Simulation summary

At the DFT-LDA level, NaZn$_{2}$In$_{2}$ (space group No. 139) shows a density of 6.115 g/cm³, a mean distance to the nearest neighbour of 2.795 Å, a lattice constant a of 4.030 Å, a lattice constant c of 12.82 Å and a mean distance from the In site to its 5 nearest neighbours of 2.723 Å.

At the GW (G0W0@LDA) level, B1 KF (+1.5% axial strain along [111] at fixed cross-section) shows a calculated band gap of 10.1 eV. In the lab, unstrained KF (Fm-3m) shows a band gap of 10.8 eV.

At the MACE-MPA-0 (machine-learned potential) level, Zn$_{3}$Al$_{2}$Ge$_{3}$N$_{8}$ (space group No. 6) (-2.4% [100] uniaxial strain) shows an energy relative to the unstrained cell of 4.169 meV/atom and a uniaxial stress, positive in tension of -4.498 GPa.

At the GGA-PBEsol level, Pb$_{2}$HfZrO$_{6}$ (space group No. 25) shows an energy of formation of -2.5 eV per atom.

According to SevenNet-0 (machine-learned potential), Ba$_{3}$Ti$_{2}$SnO$_{9}$ (space group No. 65) (remark: without LO-TO splitting) has a top optical phonon of 678 cm⁻¹.

At the rev-vdW-DF2 level, HfZr$_{2}$S$_{6}$ (space group No. 164) (-4.5% biaxial (0001) strain at constant perpendicular cell length) shows a calculated band gap of 0.0 eV.

According to PET-OMAD-S (machine-learned potential), LiAuTe (space group No. 70) (-1.5% [010] uniaxial strain) has a volume of 25 Å³ per atom.

According to GGA-PBE, Ru$_{4}$Rh (space group No. 139) has a density of states within about 0.2 eV of the Fermi level of 1.087 states/eV per atom, a Drude plasma energy (mean over directions) of 8.244 eV, a Drude plasma energy (in the basal plane) of 8.720 eV, a Drude plasma energy (along c) of 7.199 eV, a resistivity times mean free path, ρλ (mean over directions) of 4.724 10⁻¹⁶ Ω m² and a resistivity times mean free path, ρλ (in the basal plane) of 4.201 10⁻¹⁶ Ω m².

According to r2SCAN meta-GGA, GaAl$_{4}$P$_{4}$As (space group No. 160) (under 4 GPa pressure) has a change in volume of -4.137 %.

At the PET-MAD-S 1.6 (machine-learned potential) level, Cu$_{3}$NbSe$_{3}$S (space group No. 160) ((11-20) biaxial strain, ε = +1%) shows a volume of 23 Å³ per atom.

According to GGA-PBEsol, RuPtAgAl (space group No. 216) has a density of states within about 0.2 eV of the Fermi level of 0.925 states/eV per atom, a mean Fermi velocity of 3.341 10⁵ m/s, a shear modulus (Hill average) of 55.79 GPa, a Young's modulus (Hill average) of 153.6 GPa, an elastic constant C11 of 240.3 GPa and an elastic constant C12 of 189.6 GPa.

According to GGA-PBEsol, ordered Hf$_{0.25}$Zr$_{0.75}$O$_{2}$ (space group No. 65) (under 2 GPa pressure) has a volume of 11 Å³ per atom.

At the Tersoff (force field) level, ordered Si$_{0.5}$Ge$_{0.5}$ (space group No. 51) ((100) biaxial strain, ε = -1.2%) shows an energy relative to the unstrained cell of 3.649 meV/atom and a mean in-plane stress, positive in tension of -2.330 GPa.

At the GGA-PBEsol level, ScInN2 (space group P3m1) (remark: doubtful) shows a hole mass (harmonic mean over directions) of 0.518 m_e.

At the GGA-PBEsol level, In$_{6}$PNAs$_{4}$ (space group No. 25) shows a volume of 25 Å³ per atom.

At the GFN1-xTB (tight binding) level, Si2CGe (space group Cm) shows a volume of 19 Å³ per atom.

At the PET-OMat-S (machine-learned potential) level, Co$_{3}$RhAl$_{4}$ (space group No. 229) (in the Ru$_{3}$RhAl$_{4}$ lattice) shows a bulk modulus of 112 GPa.

At the HSE06@PBE level, BaSnHf2O6 (space group P4/mmm) (at 10 GPa) shows a calculated band gap of 4.3 eV.

At the HSE06@PBE level, HfSnO$_{4}$ (space group No. 65) shows a calculated band gap of 4.2 eV.

According to GGA-PBE, rhombohedral LiNbO$_{3}$ (space group No. 161) (-1% [11-20] uniaxial strain) has an energy relative to the unstrained cell of 0.520 meV/atom and a uniaxial stress, positive in tension of -1.531 GPa.

At the r2SCAN meta-GGA level, CoNi$_{2}$Fe (space group No. 123) shows a calculated band gap of 0.0 eV.

At the DFT-LDA level, CoNiIn$_{2}$ (space group No. 123) shows a net moment of 0.1 μB per atom.

According to RPBE, ordered Hf$_{0.5}$Zr$_{0.5}$C (space group No. 227) (remark: doubtful: it includes the strain energy of another functional's geometry) has an energy relative to the R-3m order of -0.025 meV/atom.

According to PBE+D3(BJ), Zn3InGaO6 (space group R3m) has a mean electron mass of 0.17 electron masses. Experiment gives Zn3InGaO6 (R-3m) an electron mass of 0.2 m_e (Seebeck coefficient against carrier density).